Calculated properties

monoclinic Fe₃Pd₂CuSb₃ (space group Pm) by r2SCAN -> cell volume per atom 16.7 Å³/atom
chalcopyrite CuAlS₂ (space group I4̄2d) by HSE06+D3 -> cell volume per atom 17.9 Å³/atom [measured: volume = 18.57 Å³/atom (diffraction)]